Simulation summary

W18PdS35(10-12) (P3m1); r²SCAN+rVV10 (remark: may be polar); surface energy: 1.05 J/m2
VRhGa2 (P4/nmm); r2SCAN; density: 8.70 g/cm³; energy above competing phases: 62 meV/atom; cohesive energy: 4.40 eV/atom; states at Fermi level: 0.70 per eV per atom
Sn10Cd11Li18S38 (P1); HSE06; calculated least direct gap: 2.80 eV; calculated band gap with spin-orbit coupling: 2.73 eV
Sn8Co (P-62m); r²SCAN+rVV10; net magnetic moment: 0.00 μB/atom
MgCu2SiSe3S (Cm); HSE06; calculated band gap: 2.22 eV
Bi3Lu5S12 (Pm); r²SCAN+rVV10; shear modulus: 31 GPa; Young's modulus: 81 GPa
YLuCl6 (Fdd2); HSE06; calculated band gap: 6.24 eV
pyrochlore Ti2Y2O7 (Fd-3m); r2SCAN; volume: 11.7 Å³/atom; vs measured: volume = 11.70 Å³/atom (293 K, diffraction)
In2Mg3Si3O12 (Pnma); HSE06; calculated band gap: 5.47 eV
Au3Mg(1 1 2) (I4/mmm); r2SCAN; surface energy: 1.03 J/m2
AlNiHf (Imma); r2SCAN; bulk modulus: 154 GPa
Sn8PdSr15O32(1 0 0) (Pm); r2SCAN (remark: may be polar); surface energy: 1.02 J/m2
ScNi6Si4 (P-6m2); r2SCAN; bulk modulus: 192 GPa
Hf2O2N (Immm); r²SCAN+D4; net magnetic moment: 0.00 μB/atom
Cu12Bi11GdCaSr11S36 (Pm); r2SCAN; shear modulus: 29 GPa; Young's modulus: 73 GPa
Ce6SiO12 (R-3); PBEsol; density: 6.69 g/cm³; energy above competing phases: 94 meV/atom; states at Fermi level: 1.84 per eV per atom
Zr3In (I4/mmm), (001) surface; r2SCAN; surface energy: 1.59 J/m2
Ir6RuLa12(21-31) (R-3); r2SCAN; work function: 2.49 eV
Ta2Ir2AlSb (I-42d); PBEsol; density: 13.23 g/cm³; energy above competing phases: 48 meV/atom
Ga4ZnPbLi6F24 (P312); r²SCAN+rVV10; shear modulus: 48 GPa; Young's modulus: 122 GPa
PtNi3Mg2(0001) (R-3m); r2SCAN; surface energy: 1.74 J/m2
CaSrSiO4 (P21/c); r2SCAN; volume: 12.9 Å³/atom; vs measured: CaSrSiO4 (Pna21): volume = 13.21 Å³/atom (diffraction)
MnSrO3 (Pnma); r2SCAN; shear modulus: 48 GPa; Young's modulus: 122 GPa
NbTeBr (C2/m); r²SCAN+D4; calculated band gap: 0.00 eV
CdBa2Te3 (Pnma); r²SCAN+rVV10; density: 5.70 g/cm³; energy above competing phases: -7 meV/atom; cohesive energy: 3.80 eV/atom
AcFeO3 (R-3c); HSE06; formation energy: -2.72 eV/atom
MoWLa2O6 (P21/c); r²SCAN+U; calculated band gap: 2.35 eV
Cs6Ag3Ta2SbTe12 (C2/c); r²SCAN+rVV10; shear modulus: 6 GPa; Young's modulus: 16 GPa
W2TaSi (P4/nmm); r2SCAN; volume: 15.6 Å³/atom
HgXe35 (P-6m2); HSE06; calculated band gap: 5.95 eV
Ru3Sr2O8(1 0 0) (C2/m); r2SCAN; surface energy: 0.90 J/m2
B33 PtHf(1 1 0); r2SCAN; surface energy: 1.98 J/m2